DFT results

## K2SrH2Cl2 (P4/mmm), at 4 GPa
PBE+D3(BJ) results
remark: without LO-TO splitting
highest phonon wavenumber at q = 0 (without LO–TO splitting): 1560 cm-1

## TaC (P6₃/mmc, hexagonal), NiAs-type before relaxation
revPBE results
electronic DOS in a window of about ±0.2 eV centered on the Fermi energy: 0.412 states/eV per atom
Hill-averaged shear modulus GH: 176.5 GPa
VRH-averaged elastic modulus E: 441.8 GPa
ΔE relative to the B1 phase: 341.7 meV per atom
observed: TaC (B1, Fm-3m): shear modulus 220 GPa (300 K); TaC (Fm-3m): Young's modulus 560 GPa

## TaSTe (P-6m2)
r²SCAN results
remark: doubtful: it includes the strain energy of another functional's geometry
heat of formation: -0.72 eV/atom

## TiSn₂S₂Se₄ (P3m1, trigonal)
LDA results
remark: doubtful: it includes the strain energy of another functional's geometry
heat of formation: -0.67 eV/atom

## Ag3AsSe3 (R3c), -3% biaxial strain in the (0001) plane
PET-MAD-S 1.6 (machine-learned potential) results
cell volume per atom: 23.9 Å³ per atom
observed: unstrained Ag3AsSe3 (R3c): volume 23.06 Å³/atom (diffraction)

## TaSSe (P3m1, trigonal)
PBE+D3(BJ) results
cell volume per atom: 19.7 Å³ per atom

## Ga₃AlO₆ (Cm, monoclinic), biaxially strained by +0.5% in the (100) plane
PBE+SOC results
hole eff. mass (directional harmonic avg.): 3.572 m_0

## L10 PdZn (P4/mmm), +1% uniaxial strain along [100]
PW91 results
min. optical phonon freq. at Γ (imag. as negative): 146.4 cm-1

## MnFeCo₂Ni₄ (P4̄m2, tetragonal), cell parameters taken from MnFeNi₄Pt₂
GGA-PBE results
electronic DOS in a window of about ±0.2 eV centered on the Fermi energy: 0.961 states/eV per atom
spin polarization around the Fermi energy: -56.43 %
largest atomic spin magnetic moment: 3.366 μB

## TaMoN2 (P3m1)
GGA-PBEsol results
cell volume per atom: 12.3 Å³ per atom

## Sc₃AlN₄ (P4/mmm, tetragonal)
r²SCAN results
cell volume per atom: 10.7 Å³ per atom

## alpha′-Ag3In (Pm-3m)
SCAN results
remark: doubtful
electronic DOS in a window of about ±0.2 eV centered on the Fermi energy: 0.287 states/eV per atom